Formula, Space group, Functional, Elastic modulus C33 [GPa], Elastic modulus C44 [GPa], Elastic modulus C66 [GPa], measured
lime (CaO), -, r2SCAN, 232, 79.4, 79.4, "C44 80.03 GPa (lime, single crystal, 298 K)"
Ca3Fe2Si3O12, Ia-3d, r²SCANh, 293, 84.6, 84.6, "C44 85 GPa (andradite, garnet, single crystal, 298 K, 96 mol% andradite)"
Cd2SiO4 (cadmium orthosilicate), No. 70, r²SCANh, 298, 25.2, 43.5, -
rocksalt cesium hydride, No. 225, HSEsol, 26.7, 5.5, 5.5, -
rutile nickel(II) fluoride, -, PBE, 195, 39.4, 85.9, "C33 220.8 GPa (300 K, ultrasonic pulse superposition), C44 46.5 GPa (300 K, ultrasonic pulse superposition), C66 99.4 GPa (300 K, ultrasonic pulse superposition)"
fluorite cadmium(II) fluoride, -, PBE+D3, 170, 18.6, 18.6, C44 21.8 GPa
zircon-type holmium orthophosphate, -, PBEsol, 380, 76.8, 19.4, -
tongbaite (chrome carbide), -, PBE, 494, 235, 242, -
LaRu4Sb12, No. 204, PBE, 188, 39.1, 39.1, -
hcp cobalt, No. 194, revPBE, 384, 90.0, 88.8, "C33 357.4 GPa (α (hcp), single crystal, 298 K, adiabatic), C44 75.3 GPa, C66 71 GPa (hcp, 298 K)"
rocksalt magnesium sulphide, No. 225, LAK, 147, 64.5, 64.5, -
rocksalt lithium bromide, No. 225, PBEsol, 52.3, 19.8, 19.8, "C44 19.1 GPa (single crystal, 298 K)"
delta-hafnium mononitride, -, HSE06+D3, 684, 136, 136, "C44 150 GPa (295 K, neutron scattering)"
rutile cobalt fluoride, -, optB88-vdW, 191, 33.6, 84.7, -
YB6 (yttrium hexaboride), No. 221, rev-vdW-DF2, 460, 32.3, 32.3, -
Li2B4O7 (LTB), No. 110, r2SCAN, 48.4, 57.7, 58.4, "C33 55.4 GPa (tetragonal), C44 57.3 GPa (tetragonal), C66 47.5 GPa (single crystal, 298 K)"